MgHg2CdSe4 in I-42m, No. 121 | r2SCAN+rVV10 | volume: 28.1 Å³/atom
NiPd3GeSb3 in Pm, No. 6 | r2SCAN meta-GGA | volume: 18.9 Å³/atom
K2MoO4 in C2/m | r2SCAN+rVV10 | volume: 17.6 Å³/atom [experimental value: volume 18.21 Å³/atom (diffraction)]
Li5Bi4S9 in I4/mmm, No. 139, (101) facet | r2SCAN+rVV10 | surface energy per unit area: 0.37 J/m2